1. InAlBi2 (space group P3m1): PBE+D3(BJ) average volume per atom 35.2 Å3/atom
2. wurtzite MgTe (space group #186): PET-MAD-S 1.6 (machine-learned potential) average volume per atom 33.8 Å3/atom [measured: volume = 33.00 Å³/atom (diffraction)]
3. LuO₄Ta (space group #65): MACE-MPA-0 (machine-learned potential) average volume per atom 13.0 Å3/atom [measured: LuO4Ta (P2/c): volume = 11.92 Å³/atom (diffraction)]
4. N₂TaV (space group #187): LDA average volume per atom 9.3 Å3/atom